Computed values

* PbSrCs2F6 (R-3): HSE06 theoretical Eg^dir 6.49 eV
* ScLiSe2 (R-3m): r²SCAN+rVV10 formation energy per atom -1.8 eV per atom
* CdBa2I3Br3 (P31m): r²SCAN+rVV10 cell volume per atom 36 Å³ per atom
* cubic NiP2 (Pa-3): r2SCAN daylight transmittance at a film thickness of 200 nm 0.0 %, reflectance (633 nm) 55 %, −Re(ε)/Im(ε) at a wavelength of 633 nm 0.00, polarization contrast in reflectance at 633 nm 0 points
* Au3Li (P63/mmc): r2SCAN cell volume per atom 16 Å³ per atom [experimental value: Au3Li (Pm-3m): volume = 15.68 Å³/atom (diffraction)]
* SbPO4 (P21/m): r2SCAN ion-clamped dielectric constant 3.51
* CdAuMg (I4mm): PBEsol cell volume per atom 18 Å³ per atom
* ordered PtIn1.5Al0.5 (I-42d), wavelength: 633, thickness: 10: PBEsol, for the best-conducting or the mean polarisation (remark: above a zero of ε1 at 2.54 eV that is too damped to count) energy of the lowest-lying plasmon mode for the most conducting or the mean polarization 13.50 eV
* As2Te2Se (R-3m): HSE06 theoretical Eg 0.8 eV [experimental value: As2Te2Se (amorphous): optical gap = 0.83 eV (298 K, photon energy where absorption coefficient is about 8 cm-1, optical transmission)]
* LiBF4 (I-4): G0W0 from r²SCAN (without spin-orbit coupling, for such light atoms) theoretical smallest direct gap from G0W0 with spin-orbit coupling 14.55 eV, theoretical offset of the smallest direct gap above the band gap in G0W0 with SOC 0.12 eV
* PdHgCs2I6 (I4/mmm): HSE06 theoretical Eg^dir 1.69 eV
* K2S2 (P-62m): r²SCAN+rVV10 magnetic moment 0.0 μB/atom